r²SCAN predicts that BiAlO$_3$ (space group Cm) has a highest zone-centre vibration of the computed cell of 763.3 cm⁻¹. r²SCAN gives SiGe$_5$ (space group P6$_3$mc) an energy of formation of 0.0 eV/atom. PET-OMAD-S (machine-learned potential) predicts that Ag2AuCu2 (space group Cm) has a transverse speed of sound in a polycrystal of 1.653 km/s and an elastic Debye temperature of 227.3 K. GGA-PBEsol gives Al$_2$CO (space group I$\bar{4}$2d) (uniaxial [100] strain of +1%) an energy relative to the unstrained cell of 0.279 meV/atom and a uniaxial stress, positive in tension of 0.856 GPa. r²SCAN+D3(BJ)-ATM predicts that monoclinic Ga2S3 (space group Cc) has a static permittivity of 9. In the lab, Ga2S3 (γ, F-43m) shows a static permittivity of 7.5 (298 K, infrared reflectivity). DFT-LDA predicts that Mg$_6$Ga$_2$N (space group Fm$\bar{3}$m) has a lowest optical phonon at the zone centre (negative if imaginary) of 80.74 cm⁻¹. HSE gives Zr$_3$CuAu$_2$Ga$_3$Sn$_3$ (space group P$\bar{1}$) (biaxial ε$_∥$ = -2%, (010) plane) a theoretical band gap of 0.0 eV. HSE predicts that Mg$_4$Zn$_2$S$_4$TeSe (space group Cm) (+3% shear deformation between [001] and [010]) has a mean distance to the nearest neighbour of 2.428 Å, a shortest distance from Se to its first shell of neighbours of 2.479 Å and a longest distance from Se to its first shell of neighbours of 2.599 Å. PBEsol+DMFT gives Ru$_2$SiGe$_3$ (space group P3m1) a largest lasting moment of a d shell in the paramagnet of 0.116 μB, a largest instantaneous moment of a d shell of 1.484 μB and a mass enhancement of the quasiparticles of 1.111. DFT-LDA predicts that LaAlSeS (space group Pm) (biaxial ε$_∥$ = +1.6%, (001) plane) has an energy relative to the unstrained cell of 4.256 meV/atom and a mean in-plane stress, positive in tension of 2.063 GPa. SCAN predicts that Ni$_6$GeAs (space group P4/mmm) (remark: doubtful: it includes the strain energy of another functional's geometry) has an energy of formation of -0.2 eV/atom. r²SCAN predicts that CoPbF6 (space group R-3) has an energy of formation of -2.2 eV/atom. r²SCAN+D3(BJ) gives BaSrCa$_2$O$_2$Te$_2$ (space group P3m1) a volume of 29 Å³/atom. r²SCAN predicts that Li$_2$InAlS$_2$Se$_2$ (space group P1) has a mean electron mass of 0.34 m_e. r²SCAN predicts that Ti$_2$Ru$_6$B (space group Fm$\bar{3}$m) has a phonon-limited resistivity at 300 K of 63 μΩ cm. vdW-DF3-opt1 gives SrMgSe$_2$ (space group R$\bar{3}$m) a theoretical smallest direct gap of 2.289 eV. HSE gives LiInS2 (space group P3m1) a lattice constant a of 3.794 Å, a lattice constant c of 6.532 Å, a density of 3.792 g/cm³ and a mean distance to the nearest neighbour of 2.467 Å. When LiInS2 (Pna21) is measured, the density is 3.52 g/cm³ (single crystal, as-grown, yellowish). GGA-PBEsol predicts that A15 Fe has a theoretical band gap of 0.0 eV. In experiments on Fe (Im-3m), the band gap is 0 eV (a metal, no gap). TPSS predicts that CdAlAsSe (space group R3m) has a volume of 26 Å³/atom. WC predicts that D03 Fe$_3$Al has a net moment of 1.5 μB/atom. When it is measured, the saturation moment per atom is 1.3 μB. rVV10 predicts that SbBr$_3$ (space group P$\bar{1}$) (at p = 4 GPa) has a lowest optical phonon at the zone centre (negative if imaginary) of 35.27 cm⁻¹. DFT-LDA predicts that alpha-PbO ((110) plane strained biaxially by +3%, remaining dimensions unchanged) has a theoretical smallest direct gap of 2.046 eV. When unstrained PbO (P4/nmm) is measured, the smallest direct gap is 2.84 eV (300 K, optical absorption). r²SCAN+SOC predicts that Zr$_2$AgAl (space group P4/mmm) (uniaxial [110] strain of +1%) (remark: doubtful: the average over energy may be far from the value at the Fermi level itself, and can even change the other way) has a density of states within about 0.2 eV of the Fermi level of 0.800 states/eV per atom. rVV10 gives MgTl2S4 (space group R-3m) (remark: without LO-TO splitting) a top optical phonon of 334 cm-1.